Computed values

## orthorhombic Cs2PbSn in Pnn2
r²SCAN+rVV10 results
density ρ: 4.98 g/cm³
E_coh: 2.34 eV atom⁻¹

## rhombohedral CsTl4I5 in R-3m
PBE results
density ρ: 6.09 g/cm³
ΔE vs. competing phases: 51 meV/atom
E_coh: 2.34 eV atom⁻¹

## ZnGa2SiAs4 in I-42m
HSE06+D3 results
mean atomic volume: 21.4 A^3/atom

## triclinic Li11Fe2N7 in P1
r2SCAN results
computed VBM–CBM gap: 1.22 eV

## tetragonal NaMn2PN4 in I-42m
r2SCAN results
mean atomic volume: 10.5 A^3/atom

## K2CoMnF6 in P4/mmm
r²SCAN+U results
formation energy per atom: -2.86 eV atom⁻¹

## tetragonal RbYTe5 in P4bm
r²SCAN+rVV10 results
computed VBM–CBM gap: 0.40 eV

## rhombohedral CaHf(BO3)2 in R-3
PBE results
formation energy per atom: -2.95 eV atom⁻¹

## orthorhombic Ag2O in Pmmm
PBE results
mean atomic volume: 15.0 A^3/atom
expt.: Ag2O (Pn-3m): volume 17.98 Å³/atom (diffraction)

## tetragonal Cu2GaAlS4 in P-4m2
r2SCAN results
density ρ: 3.96 g/cm³
ΔE vs. competing phases: 12 meV/atom
E_coh: 4.08 eV atom⁻¹

## orthorhombic CaV2O4 in Fddd
r²SCAN+U results
mean atomic volume: 12.0 A^3/atom
expt.: CaV2O4 (Pnma): volume 10.54 Å³/atom (diffraction)

## orthorhombic Li2FeBr4 in Cmmm
r2SCAN results
site magnetic moment (max.): 3.58 μB
volume magnetization μ_0M: 0.00 T
energy change from FM to the most stable non-FM ordering: -3 meV per magnetic atom